Calculated properties

compound	space group	functional	volume [Å³ per atom]	measured
InGaO3	R32	PBEsol+D3(BJ)	11.1	InGaO3 (P63/mmc): volume = 11.42 Å³/atom (diffraction)
BaPtAs	P213	PBE	26.5	-
C14 Laves phase HfCr2	-	MACE-MPA-0 (machine-learned potential)	15.1	-
delta-GaSe	P63mc	PET-OMAD-S+D3(BJ) (machine-learned potential)	22.9	volume = 24.41 Å³/atom (diffraction)
In3Ga3Se4Te2	Cm	PBE+D3(BJ)	28.6	-
Pd6BiSb3Se4	Cm	PBE	21.7	-
Al2Cu	C2/m	PBE	14.7	Al2Cu (I4/mcm): volume = 14.96 Å³/atom (diffraction)
Y3BiO4S2	Amm2	PBEsol	16.5	-
α-TiNI	-	PET-MAD-S 1.6+D3(BJ) (machine-learned potential)	20.4	volume = 20.68 Å³/atom (diffraction)
Lu	P63/mmc	PET-MAD-S 1.6 (machine-learned potential)	28.1	volume = 29.50 Å³/atom (diffraction)
MgO	Fm-3m	r²SCAN	9.2	volume = 9.34 Å³/atom (300 K, diffraction)
ordered Cs0.5Rb1.5PtCl6	P-4m2	PBE	30.6	-
VCoSi	Pnma	PET-MAD-S 1.6 (machine-learned potential)	11.7	volume = 12.23 Å³/atom (293 K, diffraction)
SiO2	P21	r²SCAN	14.9	SiO2 (P3221): volume = 12.57 Å³/atom (diffraction)
WMoN	I-4m2	MACE-MPA-0 (machine-learned potential)	12.2	-
Janus SnSSe	-	PBE+D3(BJ)	24.0	-